compound  space group  system  method  remark  mean atomic volume [A^3/atom]  observed
Fe₂MnNi  R3̄m, No. 166  -  DFT (PBEsol)  doubtful  10.3  -
C₂HfN₆Nb₇  Pmm2, No. 25  at 5 GPa  DFT (PBE)  -  10.9  -
rock-salt gadolinium monosulfide  -  -  MACE-MPA-0 (machine-learned potential)  not the ground state  22.2  -
GaGe₂SbTe₅  P3m1, No. 156  +1.6% biaxial strain in the (0001) plane  rev-vdW-DF2  -  28.8  -
GeSnV₆  Pm3̄, No. 200  +1.5% biaxial strain in the (001) plane  SevenNet-0 (machine-learned potential)  -  14.6  -
InGa2P3  R3  -  GFN1-xTB (tight binding)  -  23.4  -
AlBiLa₂O₆  C2/m, No. 12  -  DFT-LDA  -  13.3  -
CdPb₃Te₄  Imma, No. 74  -  DFT (PBEsol)  -  31.9  -
Ge₃O₈Si  R3̄, No. 148  -1.2% biaxial strain in the (0001) plane  rigid-ion Morse (force field)  -  8.6  -
smithsonite (ZnCO3)  R-3c  -3% biaxial strain in the (10-10) plane  DFT (PBEsol)  -  9.0  unstrained ZnCO3 (R-3c): volume = 9.39 Å³/atom (diffraction)
BiSbSe₃  P2/m, No. 10  -  SevenNet-0+D3(BJ) (machine-learned potential)  -  27.3  -
Mo₃S₈W  Pmm2, No. 25  -  GFN1-xTB (tight binding)  doubtful: it relaxed to a cell whose proportions differ from the given one's by over 8%  17.6  -